DFT results

* B5N2PAs2 (space group R3m): DFT-PBEsol formation energy from the elements -0.06 eV per atom
* NbW₂Al₅ (space group P4/mmm): TPSS R(589 nm) 57.40 %, index of refraction at 589 nm 4.114, extinction coefficient k at 589 nm 3.533, index of refraction at 193 nm 2.056, extinction coefficient k at 193 nm 2.814
* Rb₂CaSe₂O₈ (space group R3̄m), on the lattice of Rb2PbSe2O8: DFT-PBEsol CBM effective mass 0.50 mₑ
* TaCuAl (space group Imma): DFT-HSE06 mean atomic volume 14.5 Å³ per atom
* Lu₂FeIn (space group P4/mmm), on the lattice of Sc2FeIn: OFR2 R(589 nm) 47.76 %, index of refraction at 589 nm 3.413, extinction coefficient k at 589 nm 2.581, index of refraction at 193 nm 1.412, extinction coefficient k at 193 nm 2.231
* Mn₂Fe₃Rh₂Ni₃ (space group P4/mmm): PET-OMat-S (machine-learned potential) stiffness matrix element C44 127.1 GPa, ν (Hill average) 0.153, vL (polycrystal) 4.814 km/s, vt (polycrystal) 3.081 km/s, Debye temperature derived from elastic moduli 440.7 K
* FeRh2Ga (space group P4/mmm): PET-OMat-S (machine-learned potential) stiffness matrix element C44 95.28 GPa, ν (Hill average) 0.327
* FeCo₃Ni (space group P2₁/m): DFT-PBEsol formation energy from the elements 0.01 eV per atom
* HgMoO₄ (space group P2/c): AM05 (remark: doubtful: it includes the strain energy of another functional's geometry) formation energy from the elements -1.50 eV per atom
* Cs₂InH₅ (space group P4/mmm), +2% uniaxial strain along [110]: DFT-HSE06 a-axis lattice constant 6.603 angstrom, c 4.123 angstrom, ρ 3.564 g/cm^3, mean nearest-neighbour distance 2.239 angstrom, shortest In–neighbor distance in the first coordination shell 1.920 angstrom, longest In bond length in the first coordination shell 2.061 angstrom
* Pb₄SnSe₂Te₃ (space group R3m), at 4 GPa: GFN1-xTB (tight binding) mean atomic volume 26.4 Å³ per atom
* Co₄CuIn₃ (space group P4/mmm): r2SCAN+rVV10 net magnetic moment μ 0.62 μB per atom
* Pb₂FeTaO₆ (space group P4/mmm), -2.4% biaxial strain in the (110) plane: r2SCAN+SOC (remark: not the ground state) net magnetic moment μ 0.48 μB per atom
* pyrochlore In₂Ge₂O₇, +0.75% biaxial strain in the (111) plane: DFT-r2SCAN mean atomic volume 10.6 Å³ per atom; vs experiment: unstrained In2Ge2O7 (C2/m): volume 12.54 Å³/atom (diffraction)
* NaCa2Ga4 (space group Immm): DFT-r2SCAN mean atomic volume 23.7 Å³ per atom
* C₅H₅ClIAs (space group P2₁/m): r2SCAN+D3(BJ)-ATM calculated lowest direct bandgap 2.729 eV
* KCrOsO₆ (space group P312): PET-OMat-S (machine-learned potential) mean atomic volume 15.6 Å³ per atom
* Ta₅BSn₃ (space group P6₃/mcm): DFT-r2SCAN ρ 13.44 g/cm^3, mean nearest-neighbour distance 2.586 angstrom, a-axis lattice constant 8.150 angstrom, c 5.462 angstrom, Ta-site bond distance averaged over the first neighbor shell 2.678 angstrom
* C22H8S6 (space group P-1): GW (G₀W₀@PBE) calculated VBM–CBM gap 1.98 eV
* NbCo4Mo5 (space group P4/mmm): PET-OMat-S (machine-learned potential) (remark: doubtful: it relaxed to a cell whose proportions differ from the given one's by over 8%) mean atomic volume 14.0 Å³ per atom
* AgAu₄PdSn₂ (space group Pm): OFR2 DOS near EF (about ±0.4 eV) 0.354 states/eV per atom
* CsErS₂ (space group R3̄m): PET-OMat-S (machine-learned potential) mean atomic volume 28.9 Å³ per atom
* Nb₅Se₄ (space group I4/m): BEEF-vdW DOS near EF (about ±0.2 eV) 0.566 states/eV per atom
* TaNbW₂ (space group Pmmm): DFT-PBEsol formation energy from the elements -0.06 eV per atom